Computed values

Q: What does GGA-PBE give for the (100) surface of indium copper oxide (InCu₃O₂) (P2) (4.6-Å-thick slab)?
A: The electron affinity is 3.54 eV.

Q: What does r²SCAN+rVV10 give for a freestanding sheet of ordered InSe₀.₅S₀.₅ (R3m) (3L) (remark: doubtful)?
A: The electron affinity is 4.88 eV.

Q: What does GGA-PBEsol give for a sheet of ZrSeS2 (remark: doubtful)?
A: The electron affinity is 4.85 eV.

Task: estimate the PBEsol+D3 result for the (010) surface of cadmium mercury zinc selenide (CdHg₂Zn₃Se₆) (Cm) (6.3-Å-thick slab).
Answer: electron affinity 4.42 eV

Q: What does HSE06@PBE give for rock salt calcium selenide(001) surface (Fm3̄m) (11.8-Å-thick slab)?
A: The electron affinity is 2.01 eV.
In experiments on CaSe (Fm-3m), the electron affinity is 2.32 eV (temperature dependence of conductivity and thermionic emission).

Q: What does TPSS give for a (001) thin film of titania (TiO₂) (ca. 9 Å thick, outermost oxygen exchanged for selenium)?
A: The electron affinity is 5.00 eV.

Task: estimate the HSE06@PBE result for cubic cadmium telluride(110) surface (4.7-Å-thick slab).
Answer: electron affinity 3.21 eV
In experiments on CdTe (cubic, F-43m), the electron affinity is 4.28 eV.

Q: What does r²SCAN+rVV10 give for a freestanding sheet of 2H-tungsten disulphide (P6₃/mmc) (2L)?
A: The electron affinity is 3.95 eV.
In experiments on WS2 (R3m), the electron affinity is 3.62 eV (film, 1 layer, inverse photoemission with UPS).

Task: estimate the revPBE result for a freestanding sheet of WMo₂S₂Se₄.
Answer: electron affinity 3.81 eV

Task: estimate the MS2 result for a freestanding sheet of Al₄TeSeO₂ (remark: doubtful).
Answer: electron affinity 4.05 eV

Task: estimate the PBE+D3(BJ) result for a freestanding sheet of ordered In₀.₅Ga₀.₅S (P3̄m1) (1-layer) (remark: doubtful).
Answer: electron affinity 4.24 eV

Q: What does revTPSS give for ordered InP₀.₅As₀.₅(112̄0) surface (P3m1) (8.4-Å-thick slab)?
A: The electron affinity is 3.78 eV.